Q: What does r2SCAN meta-GGA give for SnGeSeTe (R3m)?
A: The calculated energy band gap is 0.53 eV.

Task: estimate the HSE06+D3(BJ) result for a 2D sheet of Hf$_5$Se$_6$Te$_4$ (Cm) (layer number N = 1).
Answer: calculated energy band gap 0.50 eV

Task: estimate the r2SCAN meta-GGA result for Hf$_3$Cr$_3$As$_2$P (P$\bar{6}$).
Answer: calculated energy band gap 0.00 eV

When ZnTe (F-43m) is measured, the band gap is 2.39 eV (2 K).
Q: What does HISS give for zinc telluride (ZnTe) (P6$_4$22)?
A: The calculated energy band gap is 1.67 eV.

Task: estimate the HSE06 hybrid DFT result for Ti$_2$WNi (P4/mmm).
Answer: calculated energy band gap 0.00 eV

Q: What does GGA-PBEsol give for the (100) surface of MgCe2Ni2 (P4/mbm) (11.2 Å film)?
A: The calculated energy band gap is 0.00 eV.

Q: What does HSE06 hybrid DFT give for the (100) La$_2$Sc$_2$Bi$_2$P surface (I4/mmm) (film thickness 4.8 Å)?
A: The calculated energy band gap is 0.00 eV.

Q: What does GGA-PBEsol give for a (100) thin film of YPd$_2$Si$_2$ (roughly 8 Å in thickness, outermost Pd sites occupied by Ni)?
A: The calculated energy band gap is 0.00 eV.

Task: estimate the r2SCAN meta-GGA result for BaPbCu4O4 (I-4m2).
Answer: calculated energy band gap 1.63 eV

Task: estimate the HSE06 hybrid DFT result for ScTiIrNi (F$\bar{4}$3m).
Answer: calculated energy band gap 0.00 eV

Task: estimate the rev-vdW-DF2 result for Sr$_4$CaZn (P4/mmm).
Answer: calculated energy band gap 0.00 eV

Q: What does HSE06 hybrid DFT give for the (11$\bar{2}$0) PdAg$_5$Sn$_2$ surface (P3m1) (film thickness 4.6 Å)?
A: The calculated energy band gap is 0.00 eV.

Task: estimate the HSE06 hybrid DFT result for the (110) Sc$_2$Hf$_2$N$_3$ surface (C2/m) (film thickness 9.1 Å).
Answer: calculated energy band gap 0.00 eV

Task: estimate the HSE06 hybrid DFT result for GdAg2 (I4/mmm).
Answer: calculated energy band gap 0.00 eV

Task: estimate the r2SCAN meta-GGA result for Cu$_4$Ag$_3$In$_3$Sn$_2$ (Cm).
Answer: calculated energy band gap 0.00 eV

Q: What does GGA-PBEsol give for the (010) surface of Nb3MoRu (Cmcm) (16.1 Å film)?
A: The calculated energy band gap is 0.00 eV.

In experiments on CuGaS2 (I-42d), the band gap is 2.4 eV.
Task: estimate the HSE06 hybrid DFT result for chalcopyrite CuGaS2 (I-42d).
Answer: calculated energy band gap 2.18 eV

Task: estimate the HSE06 hybrid DFT result for the (11$\bar{2}$0) BaSrRhGe surface (R3m) (film thickness 6.5 Å).
Answer: calculated energy band gap 0.00 eV

Task: estimate the DD-RSH-CAM result for CsRbLi2Cd2Te4 (C222).
Answer: calculated energy band gap 2.83 eV

Task: estimate the HSEsol result for the (11$\bar{2}$0) NiCuF$_6$ surface (R$\bar{3}$) (film thickness 9.7 Å) (remark: doubtful: the run may have ended in a false, metastable or unconverged electronic or spin state).
Answer: calculated energy band gap 1.95 eV

Measurements on Zr2Si (tetragonal, I4/mcm) find a band gap of 0 eV (metallic, no gap).
Q: What does SG4 give for dizirconium silicide (Zr$_2$Si) (I4/mmm)?
A: The calculated energy band gap is 0.00 eV.

Q: What does DFT-LDA give for Ge$_2$Sb$_2$Se$_5$ (Cm)?
A: The calculated energy band gap is 0.00 eV.

Task: estimate the DFT-LDA result for the (001) GeSiO$_4$ surface (P$\bar{4}$2$_1$m) (film thickness 5.6 Å).
Answer: calculated energy band gap 2.92 eV

Task: estimate the HSE06 hybrid DFT result for the (001) RbHgBr$_3$ surface (C2/m) (film thickness 5.1 Å).
Answer: calculated energy band gap 4.10 eV

Task: estimate the TASK result for a (110) thin film of Ta$_4$Rh (~10 Å slab cut parallel to {310} of the cubic parent structure, with Ti occupying the outermost Ta sites).
Answer: calculated energy band gap 0.00 eV

In the lab, bulk CaF2 (Fm-3m) shows a band gap of 12.1 eV.
Task: estimate the r2SCAN meta-GGA result for the (311) cubic calcium difluoride surface (film thickness 6.5 Å).
Answer: calculated energy band gap 6.93 eV

Q: What does HSEsol give for Y$_3$PdAg$_2$ (P4/mmm)?
A: The calculated energy band gap is 0.00 eV.

Task: estimate the optB88-vdW result for CaMgSi2P4 (I-4).
Answer: calculated energy band gap 1.05 eV

Task: estimate the r2SCAN meta-GGA result for CaCoC (P4/nmm).
Answer: calculated energy band gap 0.00 eV

Q: What does optB88-vdW give for La$_2$RhSn$_4$ (Amm2)?
A: The calculated energy band gap is 0.00 eV.

Q: What does HSE06 hybrid DFT give for K$_2$TiBrCl$_5$ (I4mm)?
A: The calculated energy band gap is 3.15 eV.

Q: What does r2SCAN meta-GGA give for a sheet of TaPt2S3Se3 (Cm) (1 layer)?
A: The calculated energy band gap is 0.00 eV.